## cotunnite HfO2 (space group Pnma), (001) biaxial strain, ε = +2.4%
r2SCAN results
d_max from Hf to its first coordination shell: 2.580 Å
relative change in the (001) interplanar spacing: -1.987 %

## AlNb8 (space group Fmmm)
mBEEF results
DOS within ~0.2 eV of EF: 0.960 states/eV per atom

## AgLa2Ba (space group P4mm)
r2SCAN results
formation energy from the elements: -0.1 eV per atom

## scheelite-type MoSrO4 (space group I41/a)
PET-OMat-S (machine-learned potential) results
volume per atom: 15 Å3/atom
experiment: volume = 14.71 Å³/atom (diffraction)

## InAl4P3As2 (space group Imm2)
LDA results
volume per atom: 22 Å3/atom

## GaAlBaO4 (space group Cc)
r2SCAN+D4 results
static dielectric constant ε0: 10

## Ta2SrBaN2O4 (space group I4mm)
r2SCAN+D3(BJ)-ATM results
calculated bandgap: 1.7 eV
experiment: Ta2SrBaN2O4 (alloy, Pm-3m): band gap = 1.95 eV (diffuse reflectance)

## HgS (space group Pmmn), fixed HgSe cell
HSE06 results
calculated bandgap: 0.8 eV
experiment: unstrained HgS (hexagonal, P3121): band gap = 2.0 eV (300 K)

## InAu2 (space group I4/mmm)
PET-OMAD-S (machine-learned potential) results
formation energy from the elements: -0.1 eV per atom

## Au2AgInSb (space group P3m1)
PBEsol results
ρ0 × λ (∥ c): 14.05 10⁻¹⁶ Ω m²

## LaPtGe2Al (space group I4mm)
HSE06 results
calculated bandgap: 0.0 eV

## Ir2TaV5 (space group P-4m2)
PBEsol results
remark: without LO-TO splitting
top zone-centre optical mode: 356 cm⁻¹